First-principles data

Crystal; Space group; Case; Theory; Remark; Result; experiment
Hf₃PO; Cmcm; -; HSE06 hybrid DFT; -; calculated VBM–CBM gap 0.00 eV; -
TaCoIrAl5; P2; P2 order; MACE-MPA-0 (machine-learned potential); -; "highest zone-center phonon frequency of the computed cell 368.0 cm⁻¹; ΔE relative to the Pmm2 configuration 37.33 meV atom⁻¹"; -
C₅FeO₅; C2/c; at a pressure of 2 GPa; DFT-LDA; -; CBM effective mass 4.22 m0; -
CuLi₂AsS₄; Pc; -; DFT (PBEsol); doubtful; hole conductivity effective mass (directional harmonic mean) 1.568 m0; -
CuGdSi; P6₃/mmc; biaxially strained by -4.5% in the (101̄0) plane; DFT (PBEsol); -; volume per atom 17.3 Å3/atom; -
Cu₁₀Ag₄PtNi; Pm; uniaxial strain ε = -1.5% along [001]; r2SCAN meta-GGA; -; "cell parameter a 4.599 Å; cell parameter along the b axis 2.712 Å; cell length c 16.89 Å; mass per unit volume 10.44 g/cm³; ⟨d_NN⟩ 2.554 Å; shortest bond length from Ag to its first coordination sphere 2.659 Å"; -
ZrGeO4; I41/amd; -; MACE-MPA-0 (machine-learned potential); -; softest optical mode frequency at q = 0 (negative if unstable) 110.7 cm⁻¹; -
La₄N₂O₃; C2/m; biaxially strained by +1.6% in the (001) plane; r2SCAN meta-GGA; -; volume per atom 19.6 Å3/atom; -
Co₂Ba₃O₆; I4/mmm; -; PBE+U; -; calculated E_g sampled on the k-grid (possibly larger than the full-zone gap, set to 0 when less than 0.1 eV) 0.92 eV; -
ScCu4Sb2; P42/mnm; -; PET-OMat-S (machine-learned potential); -; "Hill shear modulus 16.06 GPa; modulus of elasticity (Hill average) 45.54 GPa; single-crystal elastic constant C11 105.4 GPa; single-crystal elastic constant C12 79.85 GPa; single-crystal elastic constant C13 79.73 GPa; single-crystal elastic constant C33 153.4 GPa"; -
Sn₂Ir₂SeS; Pc; +2.4% (010) biaxial strain, out-of-plane dimension fixed; r²SCAN+rVV10+SOC; -; hole conductivity effective mass (directional harmonic mean) 0.249 m0; -
AuAgCl5; C2/m; -; DFT (PBEsol); doubtful: the cells may differ in a second way, such as a distortion that only some of them made, so their differences needn't come from the stated change; electronic DOS in a window of about ±0.2 eV centered on the Fermi energy 0.185 states/eV per atom; -
trimanganese silicide; Fm3̄m; uniaxial strain ε = +0.5% along [111]; DFT (PBEsol); doubtful; volume per atom 10.8 Å3/atom; unstrained Mn3Si (Fm-3m): volume = 11.71 Å³/atom (diffraction)
Cd3Be5S4Se4; P3m1; at 8 GPa; r2SCAN meta-GGA; -; volume per atom 17.8 Å3/atom; -
NbFePb₂O₆; Fm3̄m; uniaxial strain ε = +1.6% along [110]; PET-OMat-S (machine-learned potential); not the ground state; volume per atom 12.8 Å3/atom; -
Ta₂Ti₂Se₇Te; Pm; biaxially strained by -3% in the (001) plane; rMS-RPBEl; -; electronic DOS in a window of about ±0.4 eV centered on the Fermi energy 0.425 states/eV per atom; -
Cd2SnSe3S; Cm; -; HSE06 hybrid DFT; -; ΔH_f -0.59 eV per atom; -
Ru5Co7; P3m1; -; PET-OMat-S (machine-learned potential); without LO-TO splitting; top zone-centre optical mode 274 cm⁻¹; -
TiGeO4; I-4; +1.5% biaxial strain in the (001) plane; revTPSS; -; calculated direct gap E_g,dir 4.702 eV; -
Zr2CoPtSi2; C2/m; -; PET-OMat-S (machine-learned potential); -; softest optical mode frequency at q = 0 (negative if unstable) 119.2 cm⁻¹; -
ZnHg₂Sb₂; P3m1; biaxially strained by +0.5% in the (0001) plane; DFT (PBEsol); -; "electronic DOS in a window of about ±0.2 eV centered on the Fermi energy 0.391 states/eV per atom; strain energy 0.288 meV atom⁻¹; mean biaxial stress (tension positive) 0.403 GPa"; -
CeZnIn; P63/mmc; -; PBEsol+SOC; -; "electronic DOS in a window of about ±0.2 eV centered on the Fermi energy 2.397 states/eV per atom; largest local spin magnetic moment μ_spin 0.592 μ_B; largest magnitude of the atomic orbital moment μ_L 0.392 μ_B"; -
PtPd₃; P6₃/mmc; -; r2SCAN meta-GGA; -; "mass per unit volume 14.13 g/cm³; ⟨d_NN⟩ 2.737 Å; cell parameter a 5.485 Å; cell length c 4.640 Å; mean bond length between the Pt site and its 12 nearest neighbours 2.775 Å"; -
MoRu2Al6; Fmmm; -; optB88-vdW; doubtful: it includes the strain energy of another functional's geometry; ΔH_f -0.44 eV per atom; -
Bi2AlS4Cl; C2/m; at 1.5 GPa; SCAN; -; calculated direct gap E_g,dir 2.129 eV; -
rutile-type palladium(II) fluoride; -; rutile-type starting structure; vdW-DF2; -; calculated VBM–CBM gap 0.00 eV; -
PdRhLa₂B₂N₂; P4̄m2; -; r2SCAN meta-GGA; -; incompressibility 163 GPa; -
Pd₃Sc₂Y; P4/mmm; biaxially strained by +1.6% in the (001) plane; LAK; -; electronic DOS in a window of about ±0.2 eV centered on the Fermi energy 0.584 states/eV per atom; -
NbTiMoS6; P3m1; +1% biaxial strain in the (0001) plane; r²SCAN+D3(BJ); -; "cell parameter a 3.309 Å; cell length c 18.01 Å; mass per unit volume 4.173 g/cm³; ⟨d_NN⟩ 2.442 Å; shortest bond length from Ti to its first coordination sphere 2.427 Å; longest Ti–X distance (X = first-shell neighbor) 2.428 Å"; -
Zn₃Hg₃SSe₅; P3m1; biaxially strained by +3.6% in the (0001) plane; GW (G0W0@r²SCAN); -; calculated direct gap E_g,dir 0.413 eV; -
ordered Hf₀.₅Zr₀.₅N; P6̄m2; -; DFT (PBEsol); -; ΔH_f -1.93 eV per atom; -
ZnCoNb₂; P4/mmm; -; PET-OMat-S (machine-learned potential); -; incompressibility 143 GPa; -